| Crystal | Symmetry | System | Method | Remark | Result | experimental value |
|---|---|---|---|---|---|---|
| orthorhombic Rb2MoS4 | Pnma | - | r²SCAN+rVV10 | - | net spin moment 0.00 μB/atom | - |
| monoclinic SrV3O8 | C2/m | - | r²SCAN+U | - | ρ_calc 3.62 g/cm³; formation energy ΔEcp relative to the most competing phases 10 meV per atom | - |
| orthorhombic HfFeAl | Cmcm | - | r²SCAN | - | computed energy gap 0.00 eV | - |
| hexagonal Fe3Zn4 | P63/m | - | r²SCAN | - | shear modulus μ 55 GPa; elastic modulus 144 GPa | - |
| tetragonal W2MnB2 | P4/mbm | - | r²SCAN+rVV10 | - | ρ_calc 13.99 g/cm³; formation energy ΔEcp relative to the most competing phases -55 meV per atom; cohesive energy per atom 7.02 eV per atom; density of states at the Fermi energy 0.33 per eV per atom | - |
| tetragonal Zn2SnS4 | I-42m | - | HSE06 | - | volume per atom 23.0 Å3/atom | - |
| BaSrY4O8 | Pmc21 | - | r²SCAN | - | ρ_calc 5.56 g/cm³; formation energy ΔEcp relative to the most competing phases 4 meV per atom; cohesive energy per atom 6.68 eV per atom | - |
| chalcopyrite CdSiAs2 | I-42d | - | r²SCAN | - | bulk modulus 68 GPa | - |
| orthorhombic BaZnOS | Cmcm | - | AFQMC on cohesion (against r²SCAN) | - | AFQMC correction to the cohesive energy -0.05 eV per atom | - |
| Ba(H2Se)(SeH)2 | Pmc21 | - | r²SCAN+rVV10 | - | ρ_calc 3.87 g/cm³; formation energy ΔEcp relative to the most competing phases 8 meV per atom; cohesive energy per atom 3.09 eV per atom | - |
| trigonal Ba3MgTaNbO9 | P3m1 | - | r²SCAN | - | shear modulus μ 89 GPa; elastic modulus 221 GPa | - |
| Hf2InB | P63/mmc | - | r²SCAN | - | volume per atom 19.0 Å3/atom | - |
| orthorhombic Y3Ni2Si2 | Pbcm | - | r²SCAN | - | computed energy gap 0.00 eV | - |
| MnCoAl2 | I4/mmm | double counting: fixed, bands: pbesol, kelvin: 600 | PBEsol+DMFT at 600 K with a fixed double counting, paramagnetic | - | gap in the paramagnetic DMFT spectral function 0.0 eV; maximum persistent local magnetic moment along one axis in the paramagnetic state (DMFT) 2.36 μB; maximum DMFT instantaneous local moment √⟨m_z²⟩ 2.77 μB | - |
| orthorhombic Na3BeAlSi2O8 | P21212 | - | r²SCAN | - | ρ_calc 2.69 g/cm³; formation energy ΔEcp relative to the most competing phases -11 meV per atom; cohesive energy per atom 5.67 eV per atom | density = 2.4 g/cm³ (orthorhombic, single crystal, measured density) |
| Mn5GeSi2 | Amm2 | - | r²SCAN | - | bulk modulus 141 GPa | - |
| orthorhombic Mn6CoRu | Cmmm | - | r²SCAN | - | shear modulus μ 76 GPa; elastic modulus 187 GPa | - |
| monazite-type LaAsO4 | P21/c | (010) surface plane | r²SCAN | - | surface energy γ 0.63 J/m² | - |
| orthorhombic CsLuCdTe3 | Cmcm | - | HSE06 | - | computed energy gap 2.27 eV | - |
| B2 ZrCo | - | - | r²SCAN | - | shear modulus μ 67 GPa; elastic modulus 173 GPa | shear modulus = 49.2 GPa (polycrystal, 296 K, ultrasonic), Young's modulus = 132 GPa (polycrystal, 296 K, ultrasonic) |
| trigonal Ti3NbAl2 | P-3m1 | (10-12) surface plane | GGA-PBEsol | - | work function Φ 4.31 eV | - |
| Mg2Sn | P-62m | - | r²SCAN | - | formation energy from the elements -0.18 eV per atom | Mg2Sn (fluorite structure, Fm-3m): formation enthalpy = -74 kJ/mol (relative to gray tin) |
| orthorhombic Al2SnO5 | Cmcm | - | the RPA on formation and cohesion (on r²SCAN's orbitals) | from white Sn | ΔEf^RPA -2.77 eV per atom | - |
| tetragonal BaGdSb | I4/mmm | (001) surface plane | r²SCAN | - | work function Φ 1.88 eV | - |
| orthorhombic LaPdAu | Cmcm | - | r²SCAN | - | ρ_calc 10.63 g/cm³; formation energy ΔEcp relative to the most competing phases 40 meV per atom; cohesive energy per atom 4.67 eV per atom; density of states at the Fermi energy 0.43 per eV per atom | - |
| monoclinic Ca4CdO5 | C2/m | - | r²SCAN | - | net spin moment 0.00 μB/atom | - |
| orthorhombic BaNiN | Pnma | double counting: fixed, bands: r2scan, kelvin: 600 | r²SCAN+DMFT at 600 K with a fixed double counting, paramagnetic | - | gap in the paramagnetic DMFT spectral function 0.0 eV | - |
| Fe6CoGe | R-3m | - | r²SCAN | - | shear modulus μ 70 GPa; elastic modulus 185 GPa | - |
| rhombohedral Sr2Ni5Cu12 | R-3m | - | r²SCAN | - | shear modulus μ 55 GPa; elastic modulus 142 GPa | - |
| tetragonal Fe3Ni2 | P4/mmm | - | PBEsol+DMFT at 600 K with a fixed double counting, paramagnetic | - | gap in the paramagnetic DMFT spectral function 0.0 eV; maximum DMFT instantaneous local moment √⟨m_z²⟩ 2.56 μB; long-time local moment from DMFT 2.17 μB | - |
| cubic Sc3Ga5O12 | Ia-3d | (110) surface plane | r²SCAN | - | surface energy γ 1.85 J/m² | - |
| tetragonal Au8Cd | I4/mmm | (411) surface plane | r²SCAN | - | work function Φ 4.93 eV | - |